Simulation summary

Crystal; Symmetry; System; Functional; Remark; Result; experimental value
carbon ditelluride; Pa-3, cubic; -; rVV10; -; Hill-averaged Poisson ratio 0.357; -
Au₇Zr; Fm-3m, cubic; -; LDA; -; "Hill-averaged Poisson ratio 0.395; longitudinal wave velocity of the polycrystalline aggregate 3.823 km s⁻¹; isotropic aggregate VS 1.593 km s⁻¹; Debye temperature derived from elastic moduli 208.3 K"; -
PbCu₇; Fm-3m, cubic; -; vdW-DF2; -; "Hill-averaged Poisson ratio 0.380; longitudinal wave velocity of the polycrystalline aggregate 3.720 km s⁻¹; isotropic aggregate VS 1.637 km s⁻¹; Debye temperature derived from elastic moduli 222.5 K"; -
ZnPtVLi; F-43m, cubic; in the LiNbPtZn lattice; r²SCAN; -; "Hill-averaged Poisson ratio 0.273; longitudinal wave velocity of the polycrystalline aggregate 4.367 km s⁻¹; isotropic aggregate VS 2.439 km s⁻¹; Debye temperature derived from elastic moduli 331.3 K"; -
xenon; Fm-3m, cubic; -; HSE06+D3; -; Hill-averaged Poisson ratio 0.277; -
cubic ZrO2; Fm-3m; -; rVV10+U; -; "Hill-averaged Poisson ratio 0.310; longitudinal wave velocity of the polycrystalline aggregate 7.863 km s⁻¹; isotropic aggregate VS 4.128 km s⁻¹; Debye temperature derived from elastic moduli 612.0 K"; "Poisson's ratio = 0.31 (cubic, 298 K); ZrO2 (phase not stated): longitudinal speed of sound = 7020 m/s, or 7.02 km/s (ceramic, sample density 5.70 g/cm3), transverse speed of sound = 3.66 km/s (ceramic, sample density 5.70 g/cm3)"
BiPtS; P2₁3, cubic; -; HSE06; -; "Hill-averaged Poisson ratio 0.344; longitudinal wave velocity of the polycrystalline aggregate 3.708 km s⁻¹; isotropic aggregate VS 1.808 km s⁻¹; Debye temperature derived from elastic moduli 219.1 K"; -
ZrBa₆O₈; Fm-3m, cubic; -; WC; -; "Hill-averaged Poisson ratio 0.273; longitudinal wave velocity of the polycrystalline aggregate 5.054 km s⁻¹; isotropic aggregate VS 2.822 km s⁻¹; Debye temperature derived from elastic moduli 341.8 K"; -
Cs2KMoF6; Fm-3m; -; HSE06; -; "Hill-averaged Poisson ratio 0.292; longitudinal wave velocity of the polycrystalline aggregate 3.632 km s⁻¹; isotropic aggregate VS 1.970 km s⁻¹; Debye temperature derived from elastic moduli 241.2 K"; -
MnCoGe; I4mm; -; r²SCAN; doubtful: it relaxed to a cell whose proportions differ from the given one's by over 8%; "Hill-averaged Poisson ratio 0.336; longitudinal wave velocity of the polycrystalline aggregate 4.580 km s⁻¹; isotropic aggregate VS 2.278 km s⁻¹; Debye temperature derived from elastic moduli 322.1 K"; -
CsCl-type NpAs; Pm-3m; -; PBEsol; -; "Hill-averaged Poisson ratio 0.370; longitudinal wave velocity of the polycrystalline aggregate 3.429 km s⁻¹; isotropic aggregate VS 1.557 km s⁻¹; Debye temperature derived from elastic moduli 191.8 K"; -
RhTiLiGe; F-43m, cubic; -; PBEsol; -; "Hill-averaged Poisson ratio 0.286; longitudinal wave velocity of the polycrystalline aggregate 6.037 km s⁻¹; isotropic aggregate VS 3.302 km s⁻¹; Debye temperature derived from elastic moduli 462.0 K"; -
BaKP; F-43m, cubic; -; LDA; -; "Hill-averaged Poisson ratio 0.309; longitudinal wave velocity of the polycrystalline aggregate 3.703 km s⁻¹; isotropic aggregate VS 1.948 km s⁻¹; Debye temperature derived from elastic moduli 199.5 K"; -
NiCo; Pmma, orthorhombic; under 20 GPa pressure; PBEsol; -; "Hill-averaged Poisson ratio 0.316; longitudinal wave velocity of the polycrystalline aggregate 7.137 km s⁻¹; isotropic aggregate VS 3.703 km s⁻¹; Debye temperature derived from elastic moduli 578.8 K"; -
Sn3ZrO; Pm-3m; -; vdW-DF2; -; "Hill-averaged Poisson ratio 0.380; longitudinal wave velocity of the polycrystalline aggregate 3.432 km s⁻¹; isotropic aggregate VS 1.512 km s⁻¹; Debye temperature derived from elastic moduli 176.5 K"; -
rock-salt yttrium antimonide; Fm-3m, cubic; -; WC; -; "Hill-averaged Poisson ratio 0.259; longitudinal wave velocity of the polycrystalline aggregate 4.383 km s⁻¹; isotropic aggregate VS 2.501 km s⁻¹; Debye temperature derived from elastic moduli 270.4 K"; -
NbAu7; Fm-3m; -; r²SCAN; doubtful; "Hill-averaged Poisson ratio 0.447; longitudinal wave velocity of the polycrystalline aggregate 3.259 km s⁻¹; isotropic aggregate VS 1.011 km s⁻¹; Debye temperature derived from elastic moduli 131.6 K"; -
antifluorite Li2Se; Fm-3m; -; r²SCAN; -; "Hill-averaged Poisson ratio 0.184; longitudinal wave velocity of the polycrystalline aggregate 5.035 km s⁻¹; isotropic aggregate VS 3.134 km s⁻¹; Debye temperature derived from elastic moduli 391.6 K"; -
TaMo2; Fd-3m; -; PBEsol; -; "Hill-averaged Poisson ratio 0.396; longitudinal wave velocity of the polycrystalline aggregate 5.130 km s⁻¹; isotropic aggregate VS 2.127 km s⁻¹; Debye temperature derived from elastic moduli 280.6 K"; -
GaWBa₂O₆; Fm-3m, cubic; -; optPBE-vdW; -; "Hill-averaged Poisson ratio 0.281; longitudinal wave velocity of the polycrystalline aggregate 5.804 km s⁻¹; isotropic aggregate VS 3.201 km s⁻¹; Debye temperature derived from elastic moduli 447.9 K"; -
AlLiC₄N₄; P-43m, cubic; -; HSE06; -; "Hill-averaged Poisson ratio 0.430; longitudinal wave velocity of the polycrystalline aggregate 5.326 km s⁻¹; isotropic aggregate VS 1.870 km s⁻¹; Debye temperature derived from elastic moduli 229.4 K"; -
IrNbSi; F-43m, cubic; in the NbIrGe lattice; LDA; -; "Hill-averaged Poisson ratio 0.309; longitudinal wave velocity of the polycrystalline aggregate 5.577 km s⁻¹; isotropic aggregate VS 2.931 km s⁻¹; Debye temperature derived from elastic moduli 377.9 K"; -
B₄As₃P; P-43m, cubic; -; r²SCAN; -; "Hill-averaged Poisson ratio 0.133; empirically estimated Vickers hardness 21.91 GPa; longitudinal wave velocity of the polycrystalline aggregate 8.524 km s⁻¹; isotropic aggregate VS 5.548 km s⁻¹; Debye temperature derived from elastic moduli 767.1 K"; -
arsenic tritelluride; C2/m, monoclinic; -; LDA; -; Hill-averaged Poisson ratio 0.282; -
PtCoFeV; Pmmm, orthorhombic; -; r²SCAN; doubtful; "Hill-averaged Poisson ratio 0.237; longitudinal wave velocity of the polycrystalline aggregate 5.411 km s⁻¹; isotropic aggregate VS 3.179 km s⁻¹; Debye temperature derived from elastic moduli 448.1 K"; -
In₂Zn; Fm-3m, cubic; -; HSE06; -; "Hill-averaged Poisson ratio 0.356; longitudinal wave velocity of the polycrystalline aggregate 3.018 km s⁻¹; isotropic aggregate VS 1.427 km s⁻¹; Debye temperature derived from elastic moduli 165.8 K"; -
ceria (CeO2); Fm-3m; -; PBEsol; -; "Hill-averaged Poisson ratio 0.316; longitudinal wave velocity of the polycrystalline aggregate 6.428 km s⁻¹; isotropic aggregate VS 3.334 km s⁻¹; Debye temperature derived from elastic moduli 471.2 K"; Poisson's ratio = 0.3 (fluorite, 298 K), longitudinal speed of sound = 6.357 km/s (cubic fluorite, ceramic, ultrasonic time of flight in Paris-Edinburgh press), transverse speed of sound = 3.39 km/s (cubic fluorite, ceramic, ultrasonic time of flight in Paris-Edinburgh press), Debye temperature = 455 K (polycrystal, calorimetric, T^3 term of the heat capacity below 10 K)
ZrHf₃N₄; Pm-3m, cubic; -; PBEsol; -; "Hill-averaged Poisson ratio 0.252; longitudinal wave velocity of the polycrystalline aggregate 6.449 km s⁻¹; isotropic aggregate VS 3.712 km s⁻¹; Debye temperature derived from elastic moduli 544.8 K"; -
Rn; Fm-3m, cubic; fcc (A1) input geometry; LDA; -; Hill-averaged Poisson ratio 0.289; -
SnNiMn; Cmcm, orthorhombic; -; PBEsol; -; "Hill-averaged Poisson ratio 0.332; longitudinal wave velocity of the polycrystalline aggregate 4.716 km s⁻¹; isotropic aggregate VS 2.366 km s⁻¹; Debye temperature derived from elastic moduli 325.1 K"; -
SrBaNaO₆At; F-43m, cubic; -; PBEsol; -; "Hill-averaged Poisson ratio 0.364; longitudinal wave velocity of the polycrystalline aggregate 4.293 km s⁻¹; isotropic aggregate VS 1.982 km s⁻¹; Debye temperature derived from elastic moduli 271.5 K"; -
SnRuLa₃; Pm-3m, cubic; -; optPBE-vdW; -; "Hill-averaged Poisson ratio 0.291; longitudinal wave velocity of the polycrystalline aggregate 3.648 km s⁻¹; isotropic aggregate VS 1.982 km s⁻¹; Debye temperature derived from elastic moduli 205.7 K"; -